Computed values

PBEsol on HSE06 bands + SOC run on BeZnTe2 (P-4m2) finished: hole mobility μ_h at room temperature (averaged over directions) = 237.2 cm² V⁻¹ s⁻¹, 300 K ab-plane hole mobility μ_h = 256.4 cm² V⁻¹ s⁻¹, mobility of holes in the c direction at room temperature = 198.8 cm² V⁻¹ s⁻¹, hole mobility along the stress direction at room temperature = 198.8 cm² V⁻¹ s⁻¹, average hole mobility perpendicular to the stress at room temperature = 256.4 cm² V⁻¹ s⁻¹
PBEsol on HSE06 bands + SOC run on wurtzite BeS (P63mc), under biaxial strain of +1.5% in the (11-20) plane finished: hole mobility μ_h at room temperature (averaged over directions) = 182.9 cm² V⁻¹ s⁻¹, mean mobility of holes parallel to the strained plane at room temperature = 95.99 cm² V⁻¹ s⁻¹, 300 K hole mobility in the direction normal to the strained plane = 356.8 cm² V⁻¹ s⁻¹
PBEsol on HSE06 bands + SOC run on niobium nitride (NbN) (I41md), under biaxial strain of +2.4% in the (001) plane finished: hole mobility μ_h at room temperature (averaged over directions) = 2748 cm² V⁻¹ s⁻¹, mean mobility of holes parallel to the strained plane at room temperature = 3318 cm² V⁻¹ s⁻¹, 300 K hole mobility in the direction normal to the strained plane = 1609 cm² V⁻¹ s⁻¹
PBEsol on HSE06 bands + SOC run on AlB3P4 (Cm), under biaxial strain of +1.6% in the (010) plane (remark: doubtful) finished: hole mobility μ_h at room temperature (averaged over directions) = 710.0 cm² V⁻¹ s⁻¹, mean mobility of holes parallel to the strained plane at room temperature = 301.7 cm² V⁻¹ s⁻¹, 300 K hole mobility in the direction normal to the strained plane = 1526 cm² V⁻¹ s⁻¹
PBEsol on HSE06 bands + SOC run on GeSi2 (I-4m2), uniaxially strained by -2.4% along [001] finished: hole mobility μ_h at room temperature (averaged over directions) = 8190 cm² V⁻¹ s⁻¹, hole mobility along the stress direction at room temperature = 8903 cm² V⁻¹ s⁻¹, average hole mobility perpendicular to the stress at room temperature = 7833 cm² V⁻¹ s⁻¹
PBEsol on HSE06 bands + SOC run on chalcopyrite ZnSiP2 (I-42d), +2% biaxial strain in the (100) plane (remark: doubtful) finished: hole mobility μ_h at room temperature (averaged over directions) = 322.8 cm² V⁻¹ s⁻¹, mean mobility of holes parallel to the strained plane at room temperature = 303.8 cm² V⁻¹ s⁻¹, 300 K hole mobility in the direction normal to the strained plane = 360.8 cm² V⁻¹ s⁻¹ [measured: unstrained ZnSiP2 (I-42d): hole mobility 25 cm²/(V s) (295 K)]
PBEsol on HSE06 bands + SOC run on BSe (R-3m) (remark: doubtful) finished: hole mobility μ_h at room temperature (averaged over directions) = 316.3 cm² V⁻¹ s⁻¹, mobility of holes in the c direction at room temperature = 565.5 cm² V⁻¹ s⁻¹
PBEsol on HSE06 bands + SOC run on ordered Ga0.5Al0.5N (P-4m2), under biaxial strain of +1.6% in the (001) plane (remark: doubtful) finished: hole mobility μ_h at room temperature (averaged over directions) = 50.47 cm² V⁻¹ s⁻¹, mean mobility of holes parallel to the strained plane at room temperature = 50.04 cm² V⁻¹ s⁻¹ [measured: Ga0.5Al0.5N (alloy, wurtzite, P63mc): hole mobility 2.7 cm²/(V s) (film, 2.2e+17 carriers per cm³, p-type, Mg-doped, on AlN/sapphire template)]
PBEsol on HSE06 bands + SOC run on ordered Ge0.25Si0.75 (P-4m2), [100], [001] shear strain component = +4.5% finished: hole mobility μ_h at room temperature (averaged over directions) = 2465 cm² V⁻¹ s⁻¹
PBEsol on HSE06 bands + SOC run on macedonite (PbTiO3) finished: hole mobility μ_h at room temperature (averaged over directions) = 61.37 cm² V⁻¹ s⁻¹, 300 K ab-plane hole mobility μ_h = 76.58 cm² V⁻¹ s⁻¹, mobility of holes in the c direction at room temperature = 30.94 cm² V⁻¹ s⁻¹, mean mobility of holes parallel to the strained plane at room temperature = 53.76 cm² V⁻¹ s⁻¹, 300 K hole mobility in the direction normal to the strained plane = 76.58 cm² V⁻¹ s⁻¹
PBEsol on HSE06 bands + SOC run on 3R-MoTe2, under biaxial strain of +1.5% in the (0001) plane finished: hole mobility μ_h at room temperature (averaged over directions) = 68.07 cm² V⁻¹ s⁻¹, mean mobility of holes parallel to the strained plane at room temperature = 87.69 cm² V⁻¹ s⁻¹
PBEsol on HSE06 bands + SOC run on ZrAuGa intermetallic (F-43m), uniaxially strained by +0.75% along [001] (remark: doubtful) finished: hole mobility μ_h at room temperature (averaged over directions) = 77.45 cm² V⁻¹ s⁻¹, hole mobility along the stress direction at room temperature = 73.01 cm² V⁻¹ s⁻¹, average hole mobility perpendicular to the stress at room temperature = 79.67 cm² V⁻¹ s⁻¹